DFT results

- hexagonal KBaMo6Te6 [P-6]: PET-OMAD-S (machine-learned potential) formation energy from the elements -0.54 eV per atom
- tetragonal LaPt2As [I-42d]: HSE06 formation energy from the elements -0.98 eV per atom
- monoclinic PbCd3S4 [Cc]: PET-OMAD-S+D3(BJ) (machine-learned potential) formation energy from the elements -0.58 eV per atom
- FeGaSn [Pmmm]: PBEsol (remark: not the ground state; doubtful) formation energy from the elements 0.00 eV per atom
- monoclinic PbSnZn2Te4 [C2/m]: PBEsol formation energy from the elements -0.22 eV per atom
- tetragonal Sr2ZrSnO6 [P4/mmm]: MACE-MPA-0 (machine-learned potential) formation energy from the elements -2.85 eV per atom
- tetragonal TbPt2Si2 [I4/mmm]: PBEsol formation energy from the elements -1.07 eV per atom
- monoclinic C6Cl2As2S4 [P21/c]: rVV10 formation energy from the elements 0.07 eV per atom
- tetragonal Y4RuNi3 [I4/mmm], I4/mmm order with 50% unlike pairs: r²SCAN formation energy from the elements -0.34 eV per atom
- BaAuSn [P63/mmc]: PET-OMat-S (machine-learned potential) formation energy from the elements -0.71 eV per atom
- AgNiRhCl6 [P-31m]: vdW-DF-cx (remark: doubtful: it includes the strain energy of another functional's geometry) formation energy from the elements -0.86 eV per atom
- orthorhombic Hf5Co [Cmmm]: PBEsol formation energy from the elements 0.05 eV per atom
- cubic CsFeO2 [Fd-3m]: LDA (remark: not the ground state; doubtful: it includes the strain energy of another functional's geometry) formation energy from the elements -1.49 eV per atom
- tetragonal Rb2NaLaF6 [I4/m]: PBEsol formation energy from the elements -3.28 eV per atom
- monoclinic Pd8Pb2Bi [C2/m]: PBEsol formation energy from the elements -0.22 eV per atom
- orthorhombic ordered Mg0.4Cd0.6S0.6Se0.4 [Imm2]: r²SCAN formation energy from the elements -1.10 eV per atom
- tetragonal Nb6MoPd [I4/mmm]: r²SCAN formation energy from the elements -0.09 eV per atom
- CrIrGa [P3m1]: HSE06 formation energy from the elements -0.32 eV per atom
- rhombohedral ordered Hg0.2Mg0.8Se0.4Te0.6 [R3m]: PBEsol formation energy from the elements -0.80 eV per atom
- tetragonal Hf4Ru3Zn [P4/mmm]: mBEEF (remark: doubtful: it includes the strain energy of another functional's geometry) formation energy from the elements -0.73 eV per atom
- monoclinic PbSn2Se3 [P21/m]: PBEsol formation energy from the elements -0.41 eV per atom
- cubic Ba2Fe2O7 [Fd-3m]: r²SCAN formation energy from the elements -1.64 eV per atom
- tetragonal Cs2TaOCl5 [I4mm]: LDA formation energy from the elements -2.31 eV per atom
- YHfZr6Cu4 [I4mm]: HSE06 formation energy from the elements -0.10 eV per atom
- Ga2TeSe [P-6m2]: PBEsol+D3(BJ) (remark: doubtful: it includes the strain energy of another functional's geometry) formation energy from the elements -0.35 eV per atom
- L10 PtFe [P4/mmm]: MACE-MPA-0 (machine-learned potential) (remark: not the ground state) formation energy from the elements -0.23 eV per atom [measured: formation enthalpy = -0.238 eV per atom (give or take 0.02)]
- Sr2Ir [I4/mcm]: PBEsol formation energy from the elements -0.05 eV per atom
- tetragonal MoMn2Al5 [I4/mmm]: r²SCAN (remark: doubtful) formation energy from the elements -0.29 eV per atom
- monoclinic ordered Ga0.875Al0.125As0.25Sb0.75 [Pm]: PBEsol formation energy from the elements -0.15 eV per atom
- Hf3NbN4 [Fmmm]: PBEsol formation energy from the elements -1.81 eV per atom
- orthorhombic Pb3Zn2Se2Te3 [Imm2]: AM05 (remark: doubtful: it includes the strain energy of another functional's geometry) formation energy from the elements -0.25 eV per atom
- tetragonal Ru3Co2NiAl2 [P4/mmm]: PET-OMat-S (machine-learned potential) formation energy from the elements -0.15 eV per atom